Ca4LaB3O10 (Cm), at 7.5 GPa; r2SCAN meta-GGA; lowest optical phonon at the zone centre (negative if imaginary): 33.36 cm⁻¹; mean electronic relative permittivity: 3.112; long-wavelength refractive index (mean over directions): 1.764
trigonal SrRhO$_{6}$I (P312, No. 149); SevenNet-l3i5 (machine-learned potential); bulk modulus: 90 GPa
rhombohedral Pb$_{3}$ZnS$_{2}$Se$_{2}$ (R3m, No. 160), in the unit cell of Pb$_{3}$CdS$_{2}$Se$_{2}$; DFT (PBEsol); lowest optical phonon at the zone centre (negative if imaginary): -39.12 cm⁻¹
gamma-InSe; mTASK (remark: doubtful: the run may have ended in a false, metastable or unconverged electronic or spin state); computed band gap: 1.64 eV [observed: band gap 1.35 eV (at an unstated temperature, from exciton peaks in transmission)]